DFT results

crystal & symmetry & system & experiment & theory & remark & bulk modulus B [GPa] \\
\hline
W$_3$NbSe$_7$Te & P3m1, trigonal & - & - & GFN1-xTB (tight binding) & - & 58 \\
Rb$_2$GeH$_5$F & I4mm, tetragonal & cell parameters taken from Rb$_2$SiH$_5$F & - & r2SCAN meta-GGA & - & 21 \\
Ti2CoAl5 & C2/m & - & - & r2SCAN meta-GGA & - & 125 \\
P$_2$Te$_3$ & C2/m, monoclinic & - & - & rev-vdW-DF2 & doubtful: it relaxed to a cell whose proportions differ from the given one's by over 8% & 36 \\
NbCsS$_2$ & P$\bar{6}$m2, hexagonal & - & - & r2SCAN meta-GGA & - & 73 \\
AgAuSi$_4$P$_4$ & P2/c, monoclinic & - & - & PET-OMat-S (machine-learned potential) & - & 52 \\
AlAgNiTa & F$\bar{4}$3m, cubic & - & - & SevenNet-0 (machine-learned potential) & - & 164 \\
TiGe2O6 & P-31m & on the lattice of ZrGe2O6 & - & MACE-MPA-0 (machine-learned potential) & - & 132 \\
WNb$_3$CN$_2$ & Imm2, orthorhombic & - & - & PET-OMAD-S (machine-learned potential) & - & 288 \\
Hg$_4$BeS$_5$ & P3m1, trigonal & - & - & PET-OMAD-S (machine-learned potential) & - & 60 \\
CuAgNi$_4$ & Amm2, orthorhombic & - & - & GGA-PBEsol & - & 186 \\
InOsHf$_2$ & P4/mmm, tetragonal & - & - & r2SCAN meta-GGA & - & 132 \\
Pb2CN2Cl2 & C2/m & - & - & r2SCAN meta-GGA & - & 40 \\
NbTiN & P4/nmm, tetragonal & cell parameters taken from ZrNbN & - & HSE06 hybrid DFT & - & 126 \\
AgSbTe2 & Cmmm & - & AgSbTe2 (rocksalt (B1), disordered Ag/Sb, Fm-3m): bulk modulus 45 GPa (powder, 300 K, high-pressure X-ray diffraction) & r2SCAN meta-GGA & - & 54 \\
Al$_3$Ga$_2$In$_2$P$_7$ & R3m, rhombohedral & - & - & PET-MAD-S 1.6 (machine-learned potential) & - & 75 \\
CuIr & Pm$\bar{3}$m, cubic & - & - & GGA-PBEsol & - & 270 \\
Ru$_4$K$_2$As$_3$P & Amm2, orthorhombic & - & - & GGA-PBEsol & - & 43 \\
Mo3Pt5 & P4/mmm & - & - & PET-OMat-S (machine-learned potential) & - & 242 \\
Al$_5$Ti$_4$Cu & P4/mmm, tetragonal & - & - & PET-MAD-S 1.6 (machine-learned potential) & - & 115 \\
CaMnAl6 & P4/mmm & - & - & r2SCAN meta-GGA & doubtful & 69 \\
NiIrMo & P2$_1$/m, monoclinic & - & - & SevenNet-l3i5 (machine-learned potential) & doubtful: it relaxed to a cell whose proportions differ from the given one's by over 8% & 273 \\
CoMnP$_2$ & P4/mmm, tetragonal & at 6 GPa & - & MACE-MPA-0 (machine-learned potential) & - & 421 \\
NiFe$_2$W & P4/mmm, tetragonal & - & - & r2SCAN meta-GGA & - & 233 \\
NiZnN & P4/mmm, tetragonal & - & - & vdW-DF2 & - & 119 \\
KSbF$_6$ & R$\bar{3}$, rhombohedral & - & - & r2SCAN meta-GGA & - & 23 \\
CoCaGe & C2/m, monoclinic & at 6 GPa & - & GGA-PBEsol & - & 81 \\
AgRh$_5$ & Cmmm, orthorhombic & - & - & GGA-PBEsol & - & 251 \\
ZrTiS$_2$Se$_2$ & P$\bar{3}$m1, trigonal & - & - & r²SCAN+rVV10 & - & 37 \\
ZnRu$_4$Hf$_3$ & R$\bar{3}$m, rhombohedral & - & - & PET-OMat-S (machine-learned potential) & - & 188 \\
Bi$_2$Zn$_2$RbCs & P4mm, tetragonal & - & - & PET-MAD-S 1.6 (machine-learned potential) & - & 15 \\
Lu$_2$CN$_2$O$_2$ & P6$_3$/mmc, hexagonal & cell parameters taken from In$_2$CN$_2$O$_2$ & - & r2SCAN meta-GGA & - & 172 \\